First-principles data

According to PBEsol, rhombohedral Pd3Co2Fe2 (R3m, no. 160) (+0.8% biaxial strain in the (0001) plane) has a V/N of 12.9 A^3/atom. According to PBEsol, orthorhombic GaAlS2Te (Imm2, no. 44) has a V/N of 25.0 A^3/atom. At the HSE06 level, KMg4Sb3 (R-3m) shows a V/N of 30.5 A^3/atom. According to PBEsol, γ-zirconium monohydride (-0.8% biaxial strain in the (001) plane) has a V/N of 12.6 A^3/atom. In the lab, unstrained ZrH (P42/mmc) shows a volume of 13.01 Å³/atom (diffraction). According to PET-OMat-S (machine-learned potential), hexagonal GaTaZrC (P-6m2, no. 187) has a V/N of 15.7 A^3/atom. At the LDA level, tetragonal ZnCdSn2Se4 (I-42m, no. 121) shows a V/N of 30.3 A^3/atom. At the r2SCAN level, defect chalcopyrite CdAl2Te4 (I-4) shows a V/N of 33.0 A^3/atom. At the revTPSS level, RbAlSbH (P63mc) shows a V/N of 27.6 A^3/atom. At the SCAN+rVV10 level, hexagonal MoWZn2N4 (P-6m2, no. 187) shows a V/N of 9.7 A^3/atom. According to r2SCAN, AgCd6Sn (P4/mmm) has a V/N of 21.7 A^3/atom. According to MACE-MPA-0 (machine-learned potential), hexagonal Ga5PtSc3 (P-62m, no. 189) has a V/N of 17.9 A^3/atom. At the MACE-MPA-0 (machine-learned potential) level, trigonal ordered Ta0.5Nb0.5Co2 (P-3m1, no. 164) (P-3m1 order with 62% unlike pairs) shows a V/N of 12.8 A^3/atom. According to SCAN, cubic Pd3Zr (Pm-3m, no. 221) has a V/N of 15.8 A^3/atom. Measurements on Pd3Zr (P63/mmc) find a volume of 15.74 Å³/atom (diffraction). At the PET-OMAD-S (machine-learned potential) level, monoclinic Cu2SiSeS2 (Cc, no. 9) shows a V/N of 18.0 A^3/atom. At the LDA level, C7H4Cl2O (P21) (at 4 GPa) shows a V/N of 9.5 A^3/atom. In experiments on C7H4Cl2O (P21) at ambient pressure, the volume is 12.56 Å³/atom (120 K, diffraction). At the MEAM (force field) level, triclinic Ni4Pt7 (P-1, no. 2) shows a V/N of 13.7 A^3/atom. At the HSE06 level, monoclinic Co6Hf4Mg3Li (Pm, no. 6) shows a V/N of 15.5 A^3/atom. At the PET-OMat-S (machine-learned potential) level, Heusler ZrCo2Sn (Fm-3m) shows a V/N of 15.6 A^3/atom. Experimentally, it has a volume of 15.13 Å³/atom (diffraction). According to LDA, cubic CrS2 (chromium disulfide) (Pa-3, no. 205) has a V/N of 14.4 A^3/atom. According to SevenNet-0 (machine-learned potential), orthorhombic Al4PtNiCo10 (Imm2, no. 44) (-1.5% uniaxial strain along [100]) has a V/N of 11.6 A^3/atom. According to PET-OMat-S (machine-learned potential), normal spinel magnesium orthostannate has a V/N of 11.6 A^3/atom. According to PET-MAD-S 1.6 (machine-learned potential), cubic K2SnF6 (potassium hexafluorostannate(IV)) (Fm-3m, no. 225) has a V/N of 16.5 A^3/atom. At the PET-MAD-S 1.6 (machine-learned potential) level, Ruddlesden-Popper strontium orthostannate (I4/mmm, no. 139) (at 1.5 GPa) shows a V/N of 14.7 A^3/atom. According to rev-vdW-DF2, CuAsSeTe (R-3m) has a V/N of 23.1 A^3/atom. According to HSE06, wurtz-kesterite ZnAg2SiS4 has a V/N of 21.1 A^3/atom. At the optPBE-vdW level, inverse Heusler CoFe2Si (F-43m, no. 216) shows a V/N of 11.1 A^3/atom. According to PBEsol, Mn3Si (Pm-3n) (no spin) has a V/N of 10.7 A^3/atom. Experiment gives Mn3Si (Fm-3m) a volume of 11.67 Å³/atom (diffraction). At the PBEsol level, orthorhombic InY3S6 (Cmc21, no. 36) (-1.5% uniaxial strain along [100]) shows a V/N of 22.6 A^3/atom. At the PET-OMat-S (machine-learned potential) level, hexagonal Co2Ir3Mo (P-6m2, no. 187) shows a V/N of 13.7 A^3/atom. At the PBEsol level, CsCl-type InRh (-0.5% biaxial strain in the (110) plane) shows a V/N of 16.2 A^3/atom. As measured, unstrained InRh (Pm-3m) has a volume of 16.32 Å³/atom (diffraction). At the r2SCAN level, TlKIn2O2 (Cm) shows a V/N of 22.6 A^3/atom. At the r2SCAN level, rhombohedral Ga5N2PAs2 (R3m, no. 160) shows a V/N of 17.5 A^3/atom.